Hf2Ni7 (C2/m) / r²SCAN / V/N 12.4 Å³/atom
LaCuO3 (Pm-3m) / r2SCAN+U / V/N 11.4 Å³/atom [experiment: LaCuO3 (P4/mmm): volume 11.59 Å³/atom (diffraction)]
D024 HfPd$_{3}$ / r2SCAN+rVV10 / V/N 15.6 Å³/atom [experiment: volume 15.57 Å³/atom (diffraction)]
Zn$_{3}$Te$_{2}$S (Cc) / r2SCAN+rVV10 / V/N 24.9 Å³/atom